Computed values

formula & symmetry & case & theory & remark & highest zone-center phonon frequency [cm⁻¹] & measured \\
\hline
titanium orthosilicate (TiSiO$_{4}$) & Cmmm, #65 & +2.4% axial strain in the [100] direction & PBE & without LO-TO splitting & 816 & - \\
AuGaSSe & P$\bar{6}$m2, #187 & - & PBE+D3(BJ) & without LO-TO splitting & 293 & - \\
W$_{4}$Ag & I4/mmm, #139 & - & PET-OMat-S (machine-learned potential) & without LO-TO splitting & 205 & - \\
Cd2SSe & P3m1 & -1.5% biaxial strain in the (11-20) plane & PBEsol & without LO-TO splitting & 268 & - \\
HfO2 & P42/nmc & +2% biaxial strain in the (110) plane & PBEsol & without LO-TO splitting & 662 & unstrained HfO2 (P21/c): highest zone-centre phonon = 773 cm⁻¹ (Raman scattering) \\
Au3Ag3In2 & P-6m2 & - & PET-OMat-S (machine-learned potential) & without LO-TO splitting & 147 & - \\
LaF3 & P-3m1 & at 12 GPa & PBEsol & without LO-TO splitting & 450 & - \\
tetragonal germanium(IV) oxide & - & under +3.38% shear between [110] and [001] & rigid-ion Morse (force field) & without LO-TO splitting & 977 & unstrained GeO2 (rutile-type, P42/mnm): highest zone-centre phonon = 873 cm⁻¹ (300 K, micro-Raman spectroscopy) \\
GaP & P63/mmc & - & GFN1-xTB (tight binding) & doubtful: it relaxed to a cell whose proportions differ from the given one's by over 8%; without LO-TO splitting & 382 & GaP (zincblende, F-43m): highest zone-centre phonon = 365 cm⁻¹ (quoted experimental phonon frequency) \\
AlSb & F-43m & +1.6% uniaxial strain along [110] & PBE+D3(BJ) & without LO-TO splitting & 317 & unstrained AlSb (F-43m): highest zone-centre phonon = 319 cm⁻¹ (infrared reststrahlen reflectivity) \\
WTa$_{2}$CN$_{2}$ & Pm & - & PET-OMat-S (machine-learned potential) & without LO-TO splitting & 724 & - \\
KCdSb & P4/nmm & -1% biaxial strain in the (001) plane & PBEsol & without LO-TO splitting & 148 & - \\
zirconium(IV) telluride (ZrTe$_{2}$) & P$\bar{3}$m1, #164 & (0001) biaxial strain, ε = +1.5% & PBE+D3(BJ) & without LO-TO splitting & 220 & - \\
Ta$_{2}$WN$_{3}$ & P$\bar{6}$2m, #189 & - & MACE-MPA-0 (machine-learned potential) & without LO-TO splitting & 490 & - \\
ordered Ta$_{0.5}$Nb$_{0.5}$P & Imm2, #44 & +1% biaxial strain parallel to (010), zero out-of-plane strain & PET-OMat-S (machine-learned potential) & without LO-TO splitting & 374 & - \\
disodium peroxide (NaO) & P4$_{2}$/mmc, #131 & - & MACE-MPA-0 (machine-learned potential) & without LO-TO splitting & 334 & NaO (P-62m): highest zone-centre phonon = 793 cm⁻¹ (powder, Raman spectroscopy) \\